Simulation summary

Calculations on monoclinic ordered Sn0.5Ge2.5N4 [Pm] (under biaxial strain of -3.6% in the (001) plane, other dimensions fixed) with PBEsol yield a strain energy of 36.57 meV atom⁻¹ and an average in-plane stress (tensile positive) of -12.84 GPa.
With PBE, we obtain for hexagonal NbB2 a mean density of states in a window of roughly ±0.2 eV centred on EF of 0.344 states/eV per atom, a mean magnitude of the group velocity on the Fermi surface of 8.121 10⁵ m/s, a direction-averaged ωp of 8.433 eV, a Drude ħω_p (ab-plane component) of 8.319 eV, a c-axis Drude plasma frequency of 8.657 eV and a product of resistivity and electron mean free path, averaged over directions of 6.023 10⁻¹⁶ Ω m².
With PBE, we obtain for V6SnSb [Pm-3] (-1% biaxial strain in the (110) plane) a theoretical density of 7.559 g/cm^3, a ⟨dNN⟩ of 2.503 angstrom, a shortest V nearest-neighbour distance of 2.404 angstrom, a maximum first-shell bond length around vanadium of 3.068 angstrom and an out-of-plane strain normal to (110) of 1.050 %.
Experimentally, HgI2 (P42/nmc) has a bulk modulus of 14.83 GPa (tetragonal, 293 K, isothermal, Hill average from single-crystal constants, ultrasonic pulse). With rVV10, we obtain for red HgI2 a bulk elastic modulus of 17 GPa.
With PBEsol, we obtain for monoclinic Al2 As1 Ga2 P3 [Pm] (remark: doubtful) a static k value of 12.1.
Experiment gives Ba1 O3 Ti1 (R3m) a volume of 12.83 Å³/atom (diffraction). Calculations on hexagonal Ba1 O3 Ti1 [P6_3/mmc] with SevenNet-l3i5 (machine-learned potential) yield an atomic volume of 15.3 Å³ per atom.
Calculations on monoclinic Fe3 O16 P4 V1 [Pm] with PBE+U yield a magnetic moment per atom of 0.12 Bohr magnetons per atom.
Calculations on rhombohedral Al4 As1 N1 P2 [R3m] with GFN1-xTB (tight binding) yield a bulk elastic modulus of 72 GPa.